| Formula | Space group | Case | lab value | Theory | Remark | Average volume per atom [A^3/atom] |
|---|---|---|---|---|---|---|
| TaTi2C | P63/mmc | - | - | PBEsol | - | 13.9 |
| WPt2Cu | P4/mmm, tetragonal | - | - | EAM (force field) | - | 14.7 |
| Nb4C2PS | P-6m2, hexagonal | - | - | PBEsol | - | 13.3 |
| SrMnRuP2 | I-4m2, tetragonal | - | - | PBEsol | not the ground state | 17.1 |
| Sc3PdGa5 | P-62m, hexagonal | - | - | r²SCAN+D3(BJ) | - | 17.0 |
| L10 MnPd | P4/mmm, tetragonal | - | volume = 14.84 Å³/atom (diffraction) | PET-OMat-S (machine-learned potential) | - | 15.2 |
| CsLiAuBi | Ama2 | - | - | PET-OMAD-S (machine-learned potential) | - | 34.6 |
| BaAgAuF6 | C2, monoclinic | - | - | r²SCAN+D3(BJ)-ATM | - | 17.0 |
| Pb5SSe3Te | I4mm, tetragonal | -0.75% uniaxial strain parallel to [001] | - | WC | - | 29.4 |
| Mg2Zn3O5 | I4/mmm | +1% biaxial strain in the (001) plane | - | r2SCAN | - | 9.7 |
| Ti3S2Se2Te2 | P3m1, trigonal | - | - | r²SCAN+D3(BJ) | - | 22.7 |
| TiPt2Ge3 | Pm, monoclinic | - | - | HSE03 | - | 16.8 |
| Rb2PoCl6 | I4/m, tetragonal | - | - | r2SCAN | - | 31.7 |
| Ti2N | Cmcm, orthorhombic | - | Ti2N (I41/amd): volume = 12.58 Å³/atom (diffraction) | r2SCAN | - | 12.2 |
| LiS | P-1 | - | - | AM05 | - | 17.8 |
| SbOF | Pna21 | - | SbOF (Pnma): volume = 16.62 Å³/atom (diffraction) | HSE06+D3(BJ) | - | 16.9 |
| CdHgZn2S4 | I-42m | - | - | r2SCAN | - | 22.4 |
| hexagonal-diamond Ge | P63/mmc | +1.6% biaxial strain in the (0001) plane | unstrained Ge (Fd-3m): volume = 22.64 Å³/atom (298 K, diffraction) | PBEsol | - | 23.4 |
| Sr2PtAu | Amm2, orthorhombic | - | - | PET-OMat-S (machine-learned potential) | - | 28.5 |
| Ge5Sn | P-3m1, trigonal | - | - | GFN1-xTB (tight binding) | - | 25.5 |
| Sc2Zr2O7 | Fd-3m, cubic | - | - | r2SCAN | - | 12.1 |
| CaZn2Al2 | P4/mmm, tetragonal | - | - | optPBE-vdW | - | 19.6 |
| In4Ga2P3As3 | P3m1, trigonal | external pressure of 4 GPa | - | PBE0 | - | 23.8 |
| Ca2SeF2 | I4/mmm | - | - | PBEsol+D4+SOC | - | 16.9 |
| Cu2Sc2SeSTe2 | C2, monoclinic | - | - | r2SCAN | - | 22.1 |
| CrMo3Ru2 | R-3m | - | - | r2SCAN | - | 14.6 |
| CdYAl4 | Immm, orthorhombic | - | - | SevenNet-l3i5 (machine-learned potential) | - | 20.0 |
| K2SrLa3Ca6 | I4mm, tetragonal | - | - | HSE06 | - | 48.2 |
| AuSn2 | I4/mcm, tetragonal | - | AuSn2 (Pbca): volume = 23.72 Å³/atom (diffraction) | LDA | - | 22.7 |
| A15 V3Si | Pm-3n, cubic | -3% uniaxial strain parallel to [110] | unstrained V3Si (Pm-3n): volume = 13.15 Å³/atom (diffraction) | r2SCAN | - | 12.7 |
| LuAuOSe | Cmme, orthorhombic | - | - | PBEsol | - | 17.7 |
| K5CuO4 | C2/m | - | - | r²SCAN+D3(BJ) | - | 18.7 |